Simulation summary

Q: What does HSE06+D3(BJ) give for Te2O3F2 (P-1) (-1% biaxial strain in the (001) plane) (remark: without LO-TO splitting)?
A: The ω<sub>max</sub>(Γ) is 763 cm-1.

Task: estimate the r²SCAN result for orthorhombic La<sub>2</sub>NiZn (Amm2) (at 3 GPa) (remark: without LO-TO splitting).
Answer: ω<sub>max</sub>(Γ) 183 cm-1

Q: What does r2SCAN+D3(BJ) give for trigonal TaW<sub>3</sub>Se<sub>7</sub>Te (P3m1) (remark: without LO-TO splitting)?
A: The ω<sub>max</sub>(Γ) is 301 cm-1.

Q: What does vdW-DF-C09 give for LuHBr2 (P63/mmc) (remark: without LO-TO splitting)?
A: The ω<sub>max</sub>(Γ) is 1214 cm-1.

Q: What does MACE-MPA-0 (machine-learned potential) give for Mg2HfS3O (Cm) (remark: without LO-TO splitting)?
A: The ω<sub>max</sub>(Γ) is 498 cm-1.

Q: What does r²SCAN give for CoMnO3 (R3) (remark: doubtful; without LO-TO splitting)?
A: The ω<sub>max</sub>(Γ) is 631 cm-1.

Q: What does GGA-PBEsol give for tetragonal WRu<sub>3</sub>Si<sub>2</sub> (P4/mmm) (remark: without LO-TO splitting)?
A: The ω<sub>max</sub>(Γ) is 418 cm-1.

Task: estimate the PET-OMat-S (machine-learned potential) result for CaPd3B (P4mm) (remark: without LO-TO splitting).
Answer: ω<sub>max</sub>(Γ) 472 cm-1

Task: estimate the r2SCAN+D3(BJ)-ATM result for tetragonal CsK<sub>4</sub>CuO<sub>2</sub>Se (P4/mmm) (remark: without LO-TO splitting).
Answer: ω<sub>max</sub>(Γ) 643 cm-1

Q: What does GGA-PBEsol give for Mg2ZrO4 (Imma) (remark: without LO-TO splitting)?
A: The ω<sub>max</sub>(Γ) is 659 cm-1.

Q: What does r²SCAN give for tetragonal Cu<sub>2</sub>CdGeTe<sub>4</sub> (I-42m) (on the lattice of Cu2ZnGeTe4) (remark: without LO-TO splitting)?
A: The ω<sub>max</sub>(Γ) is 239 cm-1.

Q: What does HSE give for hexagonal BaNi (P6<sub>3</sub>/mmc) (remark: without LO-TO splitting)?
A: The ω<sub>max</sub>(Γ) is 212 cm-1.

Q: What does r²SCAN give for trigonal SrPbS<sub>2</sub>O<sub>8</sub> (P-3m1) (remark: without LO-TO splitting)?
A: The ω<sub>max</sub>(Γ) is 1193 cm-1.

Task: estimate the GGA-PBEsol result for rhombohedral InAlN<sub>2</sub> (R3m) (remark: without LO-TO splitting).
Answer: ω<sub>max</sub>(Γ) 717 cm-1

Task: estimate the vdW-DF-cx result for rhombohedral As<sub>2</sub>SSe<sub>2</sub> (R-3m) (remark: without LO-TO splitting).
Answer: ω<sub>max</sub>(Γ) 262 cm-1

Task: estimate the DFT-LDA result for trigonal BiSI (P3m1) (remark: without LO-TO splitting).
Answer: ω<sub>max</sub>(Γ) 241 cm-1
Experimentally, BiSI (Pnma) has a highest zone-centre phonon of 284 cm⁻¹ (film, Raman).